trigonal Pb2Sn4STe5 [P3m1], +3% uniaxial deformation along [11-20]
functional: DFT (r2SCAN)
calculated smallest direct gap: 0.485 eV

monoclinic AsSe (arsenic monoselenide) [P21/c], +2% uniaxial deformation along [010]
functional: SCAN0
calculated smallest direct gap: 2.998 eV

monoclinic PbMg3SrN4 [Cm]
functional: CAM-B3LYP
calculated smallest direct gap: 4.244 eV

triclinic CH3N3O2Se [P-1], under biaxial strain of -0.8% in the (010) plane
functional: HSE06+D3
calculated smallest direct gap: 5.207 eV

zinc-blende cadmium(II) sulfide [F-43m], +2.25% shear deformation between [110] and [001]
functional: DD-RSH-CAM
calculated smallest direct gap: 2.551 eV
expt.: unstrained CdS (cubic, F-43m): band gap 2.5 eV (direct)

CN6O [Pnma], at 2 GPa
functional: r2SCANh
calculated smallest direct gap: 4.508 eV
median energy of the optical transitions: 7.547 eV

monoclinic Cs2H2Te [C2/c], under biaxial strain of -1% in the (010) plane
functional: hybrid DFT (HSE06)
calculated smallest direct gap: 3.674 eV
energy relative to the unstrained cell: 0.408 meV/atom
mean in-plane stress, positive in tension: -0.183 GPa

rhombohedral Zn5CdS6 [R3], +1.5% uniaxial deformation along [11-20]
functional: hybrid DFT (HSE06)
calculated smallest direct gap: 3.041 eV
energy relative to the unstrained cell: 1.094 meV/atom
uniaxial stress, positive in tension: 1.266 GPa

trigonal Al2Ga4As3Sb3 [P3m1], +3% (0001) biaxial strain, out-of-plane dimension fixed
functional: N12-SX
calculated smallest direct gap: 0.195 eV

monoclinic GaPO4 (gallium(III) phosphate) [C2/m]
functional: hybrid DFT (HSE06)
calculated smallest direct gap: 5.787 eV
expt.: GaPO4 (P3121): band gap 7.1 eV

triclinic C18H14O2Se2 [P-1]
functional: sX-LDA
calculated smallest direct gap: 1.241 eV

orthorhombic HfSTe [Aem2]
functional: DFT (r2SCAN)
remark: doubtful: the gap is so narrow that the bands may be crossed or inverted
calculated smallest direct gap: 0.743 eV

CSe2 [Pbcn]
functional: HSE06+D3
calculated smallest direct gap: 3.142 eV
hole mass (harmonic mean over directions): 0.935 m_e

thortveitite (scandium pyrosilicate) [C2/m], external pressure of 3 GPa
functional: DFT (r2SCAN)
calculated smallest direct gap: 5.227 eV

2H-germanium carbide, under biaxial strain of -2.25% in the (0001) plane
functional: HSE06@PBE
calculated smallest direct gap: 4.704 eV

orthorhombic YSCl [Pmmn]
functional: HSE06+D3
calculated smallest direct gap: 3.959 eV

SrAuO2 [C2/m], -1.5% uniaxial strain along [010]
functional: hybrid DFT (HSE06)
calculated smallest direct gap: 3.011 eV
energy relative to the unstrained cell: 1.847 meV/atom
uniaxial stress, positive in tension: -2.333 GPa

alpha-Cu2BaSe2, +3% (001) biaxial strain, out-of-plane dimension fixed
functional: evGW@r2SCAN
calculated smallest direct gap: 1.202 eV
median energy of the optical transitions: 4.630 eV
expt.: unstrained Cu2BaSe2 (Pnma): band gap 1.63 eV (diffuse reflectance)

MnSe [P-3m1], -1% biaxial strain in the (0001) plane
functional: rev-vdW-DF2
calculated smallest direct gap: 0.851 eV
expt.: MnSe (F-43m): band gap 3.4 eV (film)

Cd5Be3S7Te [Cm], -2% uniaxial strain along [010]
functional: hybrid DFT (HSE06)
calculated smallest direct gap: 2.234 eV
energy relative to the unstrained cell: 2.152 meV/atom
uniaxial stress, positive in tension: -1.476 GPa

chalcopyrite zinc tin diarsenide [I-42d], under biaxial strain of +1.5% in the (001) plane
functional: HSEsol
calculated smallest direct gap: 0.421 eV
expt.: unstrained ZnSnAs2 (chalcopyrite, I-42d): band gap 0.73 eV (300 K)

tetragonal Al4Ga2P3Sb3 [P-4m2]
functional: DFT (r2SCAN)
calculated smallest direct gap: 0.796 eV

monoclinic SnTi2Pb3O9 [Cm], -4.5% [001] uniaxial strain, lateral dimensions fixed
functional: DFT (r2SCAN)
calculated smallest direct gap: 2.912 eV

monoclinic C4H4N8 [P21/c]
functional: TASK
calculated smallest direct gap: 2.920 eV